Simulation summary

Formula	Symmetry	System	Theory	Result	expt.
orthorhombic MgN₂Si	Pna2₁	(010) face, 12.9-Å-thick slab	LDA	calculated direct band gap 3.243 eV	MgN2Si (Pna21): smallest direct gap = 6.35 eV (film, optical transmittance)
KH	Fm-3m	(001) surface, 11.2 Å film	optB88-vdW	E_vac − E_VBM 3.80 eV	-